Q: What does HSE give for W2Nb [Cmmm]?
A: The volume is 16.3 Å^3/atom.

Task: estimate the r²SCAN+rVV10 result for L12 CrPd₃ [Pm-3m, No. 221] (-1.5% uniaxial strain along [001]).
Answer: volume 14.5 Å^3/atom

Q: What does BEEF-vdW give for orthorhombic YCuZn [Cmcm, No. 63]?
A: The volume is 19.3 Å^3/atom.

Task: estimate the r²SCAN result for Co3Nb2O8 [P-1].
Answer: volume 10.9 Å^3/atom

Q: What does HSE give for orthorhombic AgAuSn₈ [C222, No. 21]?
A: The volume is 25.5 Å^3/atom.

Task: estimate the BEEF-vdW result for trigonal TiMoS₃Se [P3m1, No. 156] (+1.5% uniaxial strain along [11-20]).
Answer: volume 20.9 Å^3/atom

Q: What does BEEF-vdW give for CsCl-type AuMg?
A: The volume is 18.5 Å^3/atom.
When it is measured, the volume is 17.31 Å³/atom (diffraction).

Task: estimate the r²SCAN+D3(BJ) result for dehydroxylated pyrophyllite (Al2Si4O11) [P-1] (+1.5% uniaxial strain along [010]).
Answer: volume 12.9 Å^3/atom
Experiment gives unstrained Al2Si4O11 (P-1) a volume of 13.06 Å³/atom (diffraction).